KY2CuS4 (Cmcm): calculated and measured properties

Volume. Calculations give 22.86 Å³/atom with HSE06 hybrid DFT, 21.01 Å³/atom with PET-OMAD-S+D3(BJ) (machine-learned potential), 21.94 Å³/atom with DFT (PBEsol), 22.74 Å³/atom with r2SCAN meta-GGA, 21.96 Å³/atom with PET-OMAD-S (machine-learned potential), 22.41 Å³/atom with r2SCAN+D3(BJ)-ATM, 22.4 Å³/atom with r2SCAN+rVV10, 23.03 Å³/atom with DFT (PBE) and 22.83 Å³/atom with PET-MAD-S 1.6 (machine-learned potential). Measurements give 22.50 Å³/atom (diffraction).